DFT results

Q: What does WC give for body-centered cubic Na?
A: The DOS within ~0.2 eV of EF is 0.465 states/eV per atom and the average electron speed at the Fermi level is 10.51 10⁵ m/s.

Task: estimate the DFT-PBEsol result for pre-perovskite PbTiO3 (I4/m) (+2% biaxial strain in the (110) plane).
Answer: calculated minimum vertical band gap 2.112 eV

Q: What does DFT-PBEsol give for TaW (#65) ((100)-plane biaxial strain: -3.6%)?
A: The a is 3.329 Å, the b lattice parameter is 4.408 Å, the lattice parameter c is 4.346 Å, the density is 19.00 g cm⁻³, the average nearest-neighbour interatomic distance is 2.737 Å and the shortest Ta nearest-neighbour distance is 2.737 Å.

Task: estimate the DFT-PBEsol result for ordered MnS₀.₅Se₀.₅ (#187) (under 5 GPa pressure).
Answer: change in cell volume -12.59 %

Task: estimate the DFT-PBE result for WRuIr₂O₈ (#65) ((010)-plane biaxial strain: +1%).
Answer: average volume per atom 11.3 Å³ per atom

Task: estimate the SCAN result for rock-salt InAs (Fm-3m) (+0.8% biaxial strain in the (111) plane).
Answer: calculated band gap 0.00 eV
Experimentally, unstrained InAs (phase not stated) has a band gap of 0.36 eV (typical value).

Q: What does RPBE give for KBiHf2O6 (Pmm2)?
A: The average volume per atom is 14.8 Å³ per atom.

Q: What does DFT-PBE give for GaAl2 (P-3m1) (-1.5% uniaxial strain along [0001]) (remark: doubtful)?
A: The energy difference ΔE with respect to the unstrained lattice is 1.595 meV atom⁻¹ and the uniaxial normal stress (compression negative) is -0.996 GPa.

Task: estimate the WC result for TaMnPb2Si2 (C2/m).
Answer: magnetization M 0.56 μB per atom

Task: estimate the DFT-PBEsol result for PdNi₇ (#10) ((001)-plane biaxial strain: +1.5%).
Answer: magnetization M 0.59 μB per atom

Q: What does rev-vdW-DF2 give for SrSnS₃ (#160)?
A: The ΔHf is -0.93 eV atom⁻¹.

Task: estimate the DFT-PBEsol result for WAsSe₄ (#88).
Answer: average volume per atom 21.5 Å³ per atom

Q: What does PET-OMat-S (machine-learned potential) give for HfCoSi (F-43m) (-2.25% biaxial strain in the (110) plane, other dimensions held)?
A: The energy difference ΔE with respect to the unstrained lattice is 17.41 meV atom⁻¹ and the mean in-plane stress (negative in compression) is -8.003 GPa.

Task: estimate the DFT-r2SCAN result for CsCuBr₃ (#20) ((010)-plane biaxial strain: -1.5%).
Answer: maximum first-shell Cu–neighbour separation r_max 2.523 Å and lattice strain Δd/d0 of the (010) planes 0.767 %

Task: estimate the PET-OMat-S+D3(BJ) (machine-learned potential) result for KCuH₃ (#140) (under uniaxial strain of +1.2% in the [110] direction).
Answer: average volume per atom 11.1 Å³ per atom

Q: What does DFT-PBEsol give for Hf3ZrO8 (P-4m2) (remark: without LO-TO splitting)?
A: The highest Γ-point phonon frequency is 669 cm-1.

Task: estimate the DFT-PBE result for cubic GeTe (#225).
Answer: calculated minimum vertical band gap 0.370 eV

Q: What does LAK give for NiAs-type CoSb (P63/mmc)?
A: The DOS within ~0.2 eV of EF is 0.606 states/eV per atom and the average electron speed at the Fermi level is 5.388 10⁵ m/s.

Task: estimate the PET-MAD-S 1.6 (machine-learned potential) result for YInF6 (P4/mmm) (-1.5% biaxial strain in the (110) plane).
Answer: average volume per atom 18.8 Å³ per atom

Q: What does PBE0@PBE give for wurtzite GaN ((0001)-plane biaxial strain: +0.75%)?
A: The calculated band gap is 3.49 eV.
Experimentally, unstrained GaN (hexagonal, P63mc) has a band gap of 3.44 eV (298 K).

Q: What does PW91 give for MnNi₂Si (#131) (remark: not the ground state)?
A: The magnetization M is 0.92 μB per atom.

Task: estimate the DFT-PBE result for an isolated sheet of ordered W₀.₅Mo₀.₅S₂ (lattice fixed to that of WMoSe₄).
Answer: electron affinity χ 4.74 eV

Q: What does DFT (LDA) give for Hf2WMoO8 (Cmmm)?
A: The average volume per atom is 11.7 Å³ per atom.

Q: What does DFT-PBEsol give for ordered Ta₁.₅Nb₁.₅C₂N (#6)?
A: The calculated band gap is 0.00 eV.

Q: What does DFT-PBE give for an isolated sheet of WSeTe (in-plane εxx = εyy = -1%)?
A: The calculated minimum vertical band gap is 1.474 eV.

Q: What does DFT-PBEsol give for 10H-ZnS?
A: The average volume per atom is 19.3 Å³ per atom.
In experiments on ZnS (P63mc), the volume is 19.76 Å³/atom (10-layer polytype, diffraction).

Q: What does PET-MAD-S 1.6 (machine-learned potential) give for SnHf₃Se₈ (#81) (remark: without LO-TO splitting)?
A: The highest Γ-point phonon frequency is 246 cm-1.

Q: What does DFT-PBEsol give for Ba2ScTaO6 (P4/mmm)?
A: The average volume per atom is 13.9 Å³ per atom.

Q: What does r2SCAN+D3(BJ) give for Na₂Nb₂O₃Se₃ (#146) (lattice fixed to that of Na₂Nb₂O₃S₃)?
A: The effective mass of electrons is 0.71 mₑ.

Q: What does RPBE give for ordered LiCl₀.₅Br₀.₅ (#156) ((0001)-plane biaxial strain: -1%)?
A: The calculated band gap is 5.47 eV.

Q: What does PBE0 give for HfO2 (I41/amd) (on the lattice of TiO2)?
A: The calculated band gap is 6.90 eV.
Experiment gives HfO2 (phase not stated) a band gap of 6.0 eV (gate oxide).

Q: What does PBE+D3(BJ) give for ordered NbWS₀.₅Se₃.₅ (#156)?
A: The ΔHf is -0.73 eV atom⁻¹.